Calculated properties

We ran MACE-MPA-0 (machine-learned potential) on Ba2S4V (I4/mmm) and found that its mean atomic volume is 24.9 Å3/atom.

We ran r2SCAN+SOC on Ag5ZnP (P4/mmm) and found that its mean atomic volume is 17.5 Å3/atom.

We ran r²SCAN on Pd8Sn3 (C2/m) and found that its mean atomic volume is 16.2 Å3/atom.

When Br6Cs2Tc (Fm-3m) is calculated with GGA-PBEsol, the mean atomic volume is 32.0 Å3/atom.

When B4InP3Sb2 (Cm) is calculated with rev-vdW-DF2, the mean atomic volume is 16.8 Å3/atom.

When Hg3Rb2S8Sn2 (P-1) is calculated with HISS+SOC, the mean atomic volume is 30.1 Å3/atom.

When AuNiPt4 (P4/mmm) is calculated with EAM (force field), the mean atomic volume is 14.6 Å3/atom.

When YZn2O6 (P-31m) is calculated with GGA-PBEsol, the mean atomic volume is 11.8 Å3/atom.

We ran HSE on ClLuO3Se (Pnma) and found that its mean atomic volume is 18.1 Å3/atom.

We ran rev-vdW-DF2 on AsPSb4 (Cm) and found that its mean atomic volume is 28.2 Å3/atom.

When Ag2In2SSe2Te (C2) is calculated with GGA-PBEsol, the mean atomic volume is 27.6 Å3/atom.

We ran EAM (force field) on Ag3Al (C2/c) and found that its mean atomic volume is 16.8 Å3/atom.

When ScSb5Se6Te3 (Cm) is calculated with r2SCAN+D3(BJ), the mean atomic volume is 28.4 Å3/atom.

When BeGe4Mg3P8 (C2) is calculated with MACE-MPA-0 (machine-learned potential), the mean atomic volume is 21.3 Å3/atom.

We ran GGA-PBEsol on CaClCs2I3 (Immm) and found that its mean atomic volume is 44.5 Å3/atom.

We ran SevenNet-0 (machine-learned potential) on MgCd3O4 (Pmmm) and found that its mean atomic volume is 12.8 Å3/atom.

We ran MACE-MPA-0+D3(BJ) (machine-learned potential) on orthorhombic cadmium stannate and found that its mean atomic volume is 12.9 Å3/atom. When it is measured, the volume is 12.51 Å³/atom (diffraction).

When Ni2Ti3W (P4/mmm) is calculated with r2SCAN+rVV10, the mean atomic volume is 14.1 Å3/atom.

When PdRh5 (P4/mmm) is calculated with PET-MAD-S 1.6 (machine-learned potential), the mean atomic volume is 14.0 Å3/atom.

We ran PET-OMat-S (machine-learned potential) on ScCo6Ge4Si2 (P6/mmm) and found that its mean atomic volume is 12.8 Å3/atom.

When VIrRh4 (Cmmm) is calculated with GGA-PBEsol, the mean atomic volume is 13.4 Å3/atom.

We ran GGA-PBEsol on Pd4Fe3Pt5Co4Ni4 (I4mm) and found that its mean atomic volume is 12.7 Å3/atom.

When BaCaCoN2 (C2/m) is calculated with GGA-PBEsol, the mean atomic volume is 18.4 Å3/atom.

We ran HSE06+D3 on Br6Li2Pt (P-31m) and found that its mean atomic volume is 26.5 Å3/atom.

When Mg2GeSiO6 (Cc) is calculated with GGA-PBEsol, the mean atomic volume is 10.5 Å3/atom.

When MgHg2Hf3Ti3Ag3 (Cmm2) is calculated with r²SCAN, the mean atomic volume is 19.1 Å3/atom.

When MgZn3O4 (Pmmm) is calculated with GGA-PBEsol, the mean atomic volume is 9.7 Å3/atom.

We ran GGA-PBEsol on N2NbTa (Imm2) and found that its mean atomic volume is 10.7 Å3/atom.

We ran vdW-DF2 on NiAs-type vanadium monosulfide and found that its mean atomic volume is 14.7 Å3/atom. In the lab, it shows a volume of 14.21 Å³/atom (diffraction).

When AlCu2Sc3 (P4/mmm) is calculated with GGA-PBEsol, the mean atomic volume is 17.3 Å3/atom.

When FrNa2AsS4 (I-42m) is calculated with GGA-PBEsol, the mean atomic volume is 28.4 Å3/atom.

We ran HSE on AsP6Sb (R3) and found that its mean atomic volume is 21.6 Å3/atom.